Calculated properties

## Y3Ti3Al2C2 in P4mm, +4.5% biaxial strain in the (100) plane
LDA results
N(E) within ~0.2 eV of EF: 0.827 states/eV per atom

## Sn2GeSiO8 in Pm, biaxially strained by -1.5% in the (001) plane
GGA-PBEsol results
electron effective mass: 0.25 m₀

## ε-W2C, biaxially strained by -2.25% in the (0001) plane
r²SCAN results
volume per atom: 12.3 Å³ per atom

## Zn2GeSiN4 in Pc
PET-MAD-S 1.6 (machine-learned potential) results
volume per atom: 10.8 Å³ per atom

## Sr2HfTiO6 in Pmm2, biaxially strained by +2.4% in the (001) plane
SevenNet-0 (machine-learned potential) results
strain energy: 14.80 meV per atom
half-trace of the in-plane stress tensor (compression negative): 7.215 GPa

## In3Ga3Al2N8 in P3m1
GGA-PBE results
volume per atom: 13.0 Å³ per atom

## SnGeS2 in Pmc21, on the lattice of SnGeSe2
rev-vdW-DF2 results
average nearest-neighbour interatomic distance: 2.516 Å
mean S-site bond distance (CN = 3): 2.602 Å

## cubic CaRuO3 in Pm-3m
r²SCAN results
volume per atom: 11.8 Å³ per atom
measured: CaRuO3 (Pnma): volume = 11.29 Å³/atom (diffraction)

## SnGe3Se4 in Pm
GGA-PBE results
electron effective mass: 0.22 m₀

## MgCdZn2O4 in Pm
GGA-PBE results
ΔHf: -1.62 eV/atom

## K2PtC2 in P-3m1, +3% uniaxial strain along [11-20], other dimensions held
GGA-PBE results
strain energy: 2.491 meV per atom
σ (uniaxial, tension positive): 1.055 GPa

## Bi8Se9 in R-3m
SevenNet-l3i5+D3(BJ) (machine-learned potential) results
min. optical phonon freq. at Γ (imag. as negative): 15.16 cm^-1

## Co10NiIr in P3m1
GGA-PBE results
volume per atom: 11.3 Å³ per atom

## W4SeS7 in R3m, +1% biaxial strain in the (0001) plane
PBE+D3(BJ) results
low-frequency dielectric constant: 12.2

## Re2AgGa in P4/mmm
r²SCAN results
ΔHf: 0.67 eV/atom

## RbK3Mn2F12 in P-4m2
PBE+U results
ΔHf: -2.91 eV/atom

## Co3Al3Si4 in Im-3m
GGA-PBE results
largest atomic spin magnetic moment: 0.000 Bohr magnetons

## Os3Si in Fm-3m
GGA-PBE results
ρ: 17.56 g/cm3
average nearest-neighbour interatomic distance: 2.639 Å
cell parameter a: 6.095 Å
mean Os-site bond distance (CN = 8): 2.639 Å

## Zr2CN in R-3m, biaxially strained by +1.5% in the (0001) plane
PBE+SOC results
N(E) within ~0.2 eV of EF: 0.252 states/eV per atom
mean carrier speed at the Fermi energy: 7.957 10⁵ m/s

## PtSnS4, 2D sheet
AM05 results
electron affinity χ: 4.81 eV

## Cu2SnGeO4 in P-3m1
GGA-PBEsol results
remark: doubtful: it includes the strain energy of another functional's geometry
ΔHf: -0.83 eV/atom

## Hf2P in P-62m, -3% biaxial strain in the (0001) plane
MACE-MPA-0 (machine-learned potential) results
strain energy: 30.08 meV per atom
half-trace of the in-plane stress tensor (compression negative): -9.474 GPa

## NiSnO2Cl2, 2D sheet, -0.75% uniaxial strain along the shortest lattice vector
HSEsol results
remark: doubtful
E_vac − E_VBM: 5.66 eV

## NiZnSn2 in P-3m1, -1% biaxial strain in the (0001) plane
SevenNet-l3i5 (machine-learned potential) results
remark: without LO-TO splitting
maximum zone-center phonon frequency (no LO-TO splitting): 206 cm^-1

## TiIrO4 in I-4m2, under uniaxial strain of +2% in the [110] direction, other dimensions fixed
CHGNet 0.3.0 (machine-learned potential) results
strain energy: 3.234 meV per atom
σ (uniaxial, tension positive): 4.198 GPa

## cubic perovskite KPbCl3
GGA-PBE results
min. optical phonon freq. at Γ (imag. as negative): -61.34 cm^-1

## Pd in Im-3m
PW91 results
remark: doubtful: it includes the strain energy of another functional's geometry
ΔE vs. HCP: 7.47 meV per atom

## Ta3NbC2 in P2/m
MACE-MPA-0 (machine-learned potential) results
volume per atom: 13.9 Å³ per atom

## SiGe3 in P-4m2
GFN1-xTB (tight binding) results
volume per atom: 23.7 Å³ per atom

## TaSiGeC in R3m
LAK results
density of states at the Fermi level: 0.321 states/eV per atom
mean carrier speed at the Fermi energy: 6.378 10⁵ m/s

## Sn4S5TeSe2 in Cm
SCAN results
remark: doubtful: it includes the strain energy of another functional's geometry
ΔHf: -0.37 eV/atom

## LuGa2AlO6 in Cm
MACE-MPA-0 (machine-learned potential) results
ΔHf: -2.71 eV/atom